compound & space group & case & experiment & functional & cell volume per atom [Å³/atom] \\
\hline
RbN$_3$ (rubidium azide) & #123 & at p = 4 GPa & - & DFT (PBEsol) & 16.6 \\
Cd2TeSe & P-4m2 & - & - & DFT (PBE) & 33.0 \\
hcp scandium & - & uniaxial strain ε = -4.5% along [0001] & unstrained Sc (P63/mmc): volume 24.97 Å³/atom (diffraction) & DFT (PBEsol) & 23.0 \\
ZnO (zinc(II) oxide) & - & at p = 4 GPa & ZnO (P63mc) at ambient pressure: volume 11.90 Å³/atom (298 K, diffraction) & Tersoff (force field) & 11.5 \\
LuPd$_2$Si$_2$ & #139 & - & - & DFT-LDA & 15.9 \\
rutile-type ruthenium oxide & - & - & volume 10.46 Å³/atom (diffraction) & GFN1-xTB (tight binding) & 10.6 \\
AlBP$_2$ & #160 & uniaxial strain ε = +1% along [11-20] & - & DFT (PBEsol) & 16.0 \\
NaTl-type LiZn & #227 & - & volume 15.14 Å³/atom (diffraction) & PET-MAD-S 1.6 (machine-learned potential) & 14.2 \\
SrAl2Si2 & P-3m1 & - & - & DFT-LDA & 21.7 \\
TiMoGe & R3m & - & - & RPBE & 17.1 \\
zinc blende cadmium(II) sulfide & - & - & volume 24.81 Å³/atom (diffraction) & PBE+D3(BJ) & 25.6 \\
SiSn & P-6m2 & - & - & r2SCAN meta-GGA & 27.1 \\
CsCl-type ruthenium monosilicide & - & - & - & DFT-LDA & 12.2 \\
GaAlN$_2$ & #123 & at p = 20 GPa & - & DFT-LDA & 8.1 \\
omega-titanium & - & - & Ti (P63/mmc): volume 17.66 Å³/atom (diffraction) & GFN1-xTB (tight binding) & 18.3 \\
B3 aluminium phosphide & - & at p = 1.5 GPa & - & PET-OMAD-S (machine-learned potential) & 20.1 \\